compound  symmetry  case  measured  theory  remark  result
Zr4ZnC2Bi  P-6m2  -2% biaxial strain parallel to (10-10)  -  DFT (r2SCAN)  -  atomic volume 17 Å³/atom
Zr3Co2NiSi3  P3m1  -  -  r²SCAN+rVV10  -  density of states N(E) averaged over approximately EF ± 0.2 eV 0.269 states/eV per atom
Ca2CdSeO6  Fm-3m  -  -  r²SCANh  -  calculated energy band gap 2.4 eV
FeCaSrRaSe6  F-43m  -  -  PBEsol+U  -  calculated energy band gap 0.0 eV
V5Ru4Pt  P4/mmm  -  -  LAK  -  density of states N(E) averaged over approximately EF ± 0.2 eV 0.878 states/eV per atom; spin polarization near the Fermi level 64.40 %; largest atomic spin magnetic moment 1.565 Bohr magnetons
AsOF  Cc  -  -  r²SCAN+D3(BJ)  -  atomic volume 16 Å³/atom
InCoMn2N  P4/mmm  -  -  hybrid DFT (HSE06)  -  calculated energy band gap 0.0 eV
Cs2Ca2PAs  I-4m2  -  -  DFT (r2SCAN)  -  atomic volume 36 Å³/atom
AuPd4Fe  Pmmm  spiral order, spins rotating in 90° steps  -  hybrid DFT (HSE06)  -  calculated energy band gap 0.0 eV
HfTaSi4C6  Cm  -  -  SG4  -  formation enthalpy 0.0 eV/atom
CsRbLa2O4  P-6m2  -  -  evGW@r²SCAN  -  calculated energy band gap 5.2 eV
Pb2Ru3VNb  R3m  -  -  PET-OMAD-S (machine-learned potential)  -  lowest optical-branch frequency at the BZ center (negative for an imaginary mode) 81.67 cm^-1
thortveitite-type scandium disilicate  -  -  -  DFT-PBEsol  -  conduction-band effective mass 1.91 mₑ
PtMn3  Pm-3m  120° magnetically ordered state  PtMn3 (cubic L1_2, Pm-3m): band gap = 0 eV (metallic, no gap)  DFT-PBEsol  -  calculated energy band gap 0.0 eV
InAlN2  P3m1  -  -  DFT (LDA)  -  conduction-band effective mass 0.17 mₑ
C7H4BrNO  P21  under an applied pressure of 2 GPa  -  r²SCAN+D3(BJ)  -  calculated min. direct gap 2.719 eV
Bi4Cu2Mg2Ba3  P-3m1  -1% biaxial strain parallel to (0001)  -  hybrid DFT (HSE06)  -  calculated energy band gap 0.6 eV
SeF6 (selenium hexafluoride)  Im-3m  under an applied pressure of 6 GPa  -  vdW-DF2  -  atomic volume 13 Å³/atom
Mn2PbCl6  P-31m  +2% [0001] uniaxial strain  -  hybrid DFT (HSE06)  -  largest atomic spin magnetic moment 4.555 Bohr magnetons
ZrHf2S5Se  P3m1  -  -  rev-vdW-DF2  -  calculated min. direct gap 1.013 eV
Sn2Mn2Lu  I4/mmm  -4.5% biaxial strain parallel to (100)  -  DFT-PBEsol  not the ground state  density of states N(E) averaged over approximately EF ± 0.2 eV 1.051 states/eV per atom; largest atomic spin magnetic moment 2.909 Bohr magnetons; total energy per atom referenced to zero strain 21.42 meV per atom; mean biaxial stress (tension positive) -3.798 GPa
ZrLu3As4  Cmmm  -  -  DFT-PBEsol  -  bulk modulus B0 97 GPa
Al2Rh2Y  I4/mmm  constrained to the YCo2Al2 lattice  -  vdW-DF-cx  -  density of states N(E) averaged over approximately EF ± 0.2 eV 0.524 states/eV per atom
AgCsF3  I4/mcm  -  volume = 17.94 Å³/atom (diffraction)  SevenNet-0 (machine-learned potential)  -  atomic volume 19 Å³/atom